When Mg2NiAg(110) surface in P4/mmm, tetragonal (film thickness 15.2 Å) is calculated with DFT (r2SCAN), the mean distance to the nearest neighbour is 2.649 Å, the distance between the film's outermost nuclei is 13.27 Å and the shortest distance between two atoms is 2.469 Å.
When a Sr-on-Ca substitution in double perovskite Ca2CoTeO6 (on 1 of 8 sublattice sites) is calculated with DFT (r2SCAN), the net spin moment of the cell is 12 μB and the largest spin moment on one atom is 2.635 μB.
We ran r²SCAN+SOC on a Ru-on-Al substitution (site 2 of 2) in D022 vanadium trialuminide (on 1 of 27 sublattice sites) and found that its density of states within about 0.4 eV of the Fermi level is 0.477 states/eV per atom.
We ran hybrid DFT (HSE06) on Mg5Rh4Pt(110) surface in P4/mmm, tetragonal (film thickness 8.7 Å) (remark: doubtful: it includes the strain energy of another functional's geometry) and found that its surface energy is 1.62 J/m2.
When CsVN2 in I4_1/amd, tetragonal is calculated with hybrid DFT (HSE06), the volume is 17.7 Å³/atom.
We ran DFT (PBEsol) on TiNb3C2P2 in P3m1 and found that its volume is 13.0 Å³/atom.
When a Hg-on-Au substitution in YRhAuAg in Pmmm, orthorhombic (on 1 of 8 sublattice sites) is calculated with DFT (r2SCAN), the substitution energy is 1.01 eV.
When Ti3MoIr2(100) surface in Cmmm, orthorhombic (film thickness 10.9 Å) is calculated with DFT (PBEsol), the surface energy is 2.71 J/m2.
We ran hybrid DFT (HSE06) on Cu2GeS3 (copper germanium sulfide) in Cmc2_1, orthorhombic and found that its calculated smallest direct gap is 1.649 eV. Experimentally, Cu2GeS3 (Cc) has a band gap of 1.65 eV (powder, 295 K, quantum-efficiency edge).
We ran r²SCAN+D3(BJ) on a neutral missing Sr atom in SrGa2O4 (strontium gallate) in I-42d, tetragonal (cell size N_atoms = 28) and found that its net spin moment of the cell is 2 μB and its largest spin moment on one atom is 0.199 μB.
We ran HSE06+D3(BJ) on a sheet of BiIn3Sb2Te9 in Cm, monoclinic (1 ML) and found that its calculated smallest direct gap is 0.945 eV.
When O substituting for S in Cu3NbS2Te2 in Cmm2 (1 in 8) is calculated with hybrid DFT (HSE06), the calculated widest gap near the Fermi level is 1.796 eV and the calculated gap between filled and empty levels is 1.796 eV.
When a neutral missing Ta atom in HfTa2Si2 in P4/mbm, tetragonal (cell size N_atoms = 30) is calculated with HISS, the density of states within about 0.4 eV of the Fermi level is 0.229 states/eV per atom.
We ran hybrid DFT (HSE06) on a neutral Si vacancy (site 5 of 5) in TiCo2NiSi5 in P3m1 (36-atom cell) and found that its density of states within about 0.4 eV of the Fermi level is 0.255 states/eV per atom.
When In3GaAl3P7 in Imm2 is calculated with DFT (r2SCAN), the lattice constant a is 3.991 Å, the lattice constant b is 3.994 Å and the lattice constant c is 39.71 Å.
We ran HSE06@PBE on a sheet of ordered GaSe0.5S0.5 in R3m, rhombohedral (2-layer slab) and found that its calculated smallest direct gap is 2.649 eV.